Pt3NiTa6 [Amm2, no. 38], (100) in-plane biaxial strain of +0.75% by r²SCAN → average volume per atom 16.7 Å³ per atom
Zn2Rh3Sb [P-3m1, no. 164], uniaxial [11-20] strain of +1% by PBEsol → average volume per atom 14.4 Å³ per atom
GaTa3 [Pm-3n, no. 223] by SG4 → average volume per atom 17.0 Å³ per atom
Cu4ZrS4 [I-42m], +0.8% biaxial strain in the (110) plane by r²SCAN+D3(BJ) → average volume per atom 18.2 Å³ per atom
AlAgTa [Imma, no. 74] by r²SCAN → average volume per atom 16.3 Å³ per atom
In2NP [R3m, no. 160] by LDA → average volume per atom 19.7 Å³ per atom
Ni2ScYMg [I-4m2, no. 119] by HISS → average volume per atom 19.0 Å³ per atom
Au3Li3H4F2 [Cm, no. 8] by PET-MAD-S 1.6 (machine-learned potential) → average volume per atom 11.4 Å³ per atom
LiTlI2 [Cmcm] by r²SCAN → average volume per atom 37.2 Å³ per atom
alpha-N [Pa-3, no. 205] by PET-OMat-S+D3(BJ) (machine-learned potential) → average volume per atom 20.7 Å³ per atom
AlMg2Zn3Y3La3 [Imm2, no. 44] by PBEsol → average volume per atom 25.2 Å³ per atom
zinc-blende AlSb, (110) in-plane biaxial strain of -0.75% by PET-OMAD-S (machine-learned potential) → average volume per atom 28.8 Å³ per atom [measured: unstrained AlSb (F-43m): volume 28.86 Å³/atom (diffraction)]
TaHfGe [Fmmm, no. 69] by r²SCAN+SOC → average volume per atom 17.8 Å³ per atom
ZnCd5SeS3Te2 [Cm, no. 8] by HISS+SOC → average volume per atom 27.6 Å³ per atom
TiGeO4 [I-4m2, no. 119], (001) in-plane biaxial strain of -1.2% by rigid-ion Morse (force field) → average volume per atom 10.7 Å³ per atom
RhNi3 [Pm-3m, no. 221] by r²SCAN → average volume per atom 11.5 Å³ per atom